- Sc3InN4 (space group Pmmm), +2.4% biaxial strain in the (010) plane: PET-OMat-S+D3(BJ) (machine-learned potential) (remark: without LO-TO splitting) highest-frequency Γ mode without LO–TO splitting 569 cm-1
- InGaSbP (space group P4/nmm, No. 129), keeping the InGaSbAs lattice: r2SCAN (remark: without LO-TO splitting) highest-frequency Γ mode without LO–TO splitting 278 cm-1
- MgCdGe<sub>2</sub>As<sub>4</sub> (space group I-4, No. 82), at 3 GPa: r2SCAN (remark: without LO-TO splitting) highest-frequency Γ mode without LO–TO splitting 316 cm-1
- CuAg<sub>3</sub>Si<sub>2</sub>Se<sub>6</sub> (space group P1, No. 1), at 0.5 GPa: r2SCAN (remark: without LO-TO splitting) highest-frequency Γ mode without LO–TO splitting 456 cm-1
- Ni5In (space group P-62m), on the lattice of Cu5In: r2SCAN (remark: doubtful: the result may have an error that comes from the set-up or the analysis; without LO-TO splitting) highest-frequency Γ mode without LO–TO splitting 211 cm-1
- NbAs (space group I41md), +1% biaxial strain in the (110) plane: PBEsol (remark: without LO-TO splitting) highest-frequency Γ mode without LO–TO splitting 272 cm-1; vs observed: unstrained NbAs (body-centred tetragonal, non-centrosymmetric (C4v), I41md): highest zone-centre phonon = 275 cm⁻¹ (single crystal, 300 K, Raman spectroscopy)
- HgZnSe2 (space group Pmc21): HSE06 (remark: without LO-TO splitting) highest-frequency Γ mode without LO–TO splitting 211 cm-1
- HfSeH<sub>2</sub> (space group R-3m, No. 166): HSE06+D3 (remark: without LO-TO splitting) highest-frequency Γ mode without LO–TO splitting 1396 cm-1